Simulation summary

[DFT-HSE06] YZr3 (space group P-6m2) (remark: without LO-TO splitting): ω_max(Γ) = 154 1/cm
[DFT-HSE06] Sr2ZnO2I2 (space group C2/m): theoretical energy gap = 4.36 eV
[SevenNet-l3i5 (machine-learned potential)] La2N (space group P-3m1) (remark: doubtful: it relaxed to a cell whose proportions differ from the given one's by over 8%): enthalpy of formation = -0.90 eV atom⁻¹
[DFT-PBEsol] SrTiGe (space group P4/nmm): elastic stiffness coefficient c13 = 9.24 GPa, elastic stiffness coefficient c33 = 18.07 GPa, elastic stiffness coefficient c44 = 18.21 GPa, max. atomic spin moment m_s = 0.092 μB, ν_H = 0.165, aggregate compressional wave velocity V_P = 3.407 km/s
[r2SCAN+rVV10] Sr3Bi2Se6 (space group R-3m): volume = 29.8 Å³/atom
[DFT-r2SCAN] Ti3Ag (space group Pm-3n), (001) plane strained biaxially by -1%: volume = 16.5 Å³/atom [expt.: unstrained Ti3Ag (P4/mmm): volume = 17.31 Å³/atom (diffraction)]
[DFT-HSE06] Cs2PtCl2Br2 (space group Pmm2), -3% biaxial (001) strain at constant perpendicular cell length: theoretical direct band gap = 3.333 eV, E(ε) − E(0) = 6.036 meV per atom, mean in-plane stress (negative in compression) = -0.852 GPa
[DFT-r2SCAN] CsGaS2 (space group C2): lowest zone-center optical phonon frequency (negative if imaginary) = 27.41 1/cm, mean electronic dielectric constant ε_∞ = 3.228, polarization-averaged long-wavelength refractive index = 1.797